DFT results

With BLYP, we obtain for SnPd in #194 (remark: without LO-TO splitting) a maximum zone-center phonon frequency (no LO-TO splitting) of 168 cm-1.
Calculations on Fr2AgGaF6 in Fm-3m (+1.5% biaxial strain in the (111) plane) with HSE06 hybrid DFT (remark: without LO-TO splitting) yield a maximum zone-center phonon frequency (no LO-TO splitting) of 492 cm-1.
With r2SCAN meta-GGA, we obtain for Hf5Cu in P4/mmm (remark: without LO-TO splitting) a maximum zone-center phonon frequency (no LO-TO splitting) of 145 cm-1.
Calculations on Cu2Sc2Ba3O5Te2 in #139 with BEEF-vdW (remark: without LO-TO splitting) yield a maximum zone-center phonon frequency (no LO-TO splitting) of 697 cm-1.
With DFT (PBEsol), we obtain for orthorhombic ZnGeN2 in #33 (under uniaxial strain of +2% in the [100] direction) (remark: without LO-TO splitting) a maximum zone-center phonon frequency (no LO-TO splitting) of 754 cm-1. In the lab, unstrained ZnGeN2 (Pna21) shows a highest zone-centre phonon of 785.9 cm⁻¹ (single crystal, polarized micro-Raman).
Calculations on Pb2Ge3 in #12 with r2SCAN meta-GGA (remark: without LO-TO splitting) yield a maximum zone-center phonon frequency (no LO-TO splitting) of 250 cm-1.
Calculations on Ga2Al3PBi4 in #160 (cell parameters taken from Ga2Al3PSb4) with DFT (PBEsol) (remark: without LO-TO splitting) yield a maximum zone-center phonon frequency (no LO-TO splitting) of 431 cm-1.
With r2SCAN meta-GGA, we obtain for GaZn2Ti in #123 (cell parameters taken from VZn2Ga) (remark: without LO-TO splitting) a maximum zone-center phonon frequency (no LO-TO splitting) of 317 cm-1.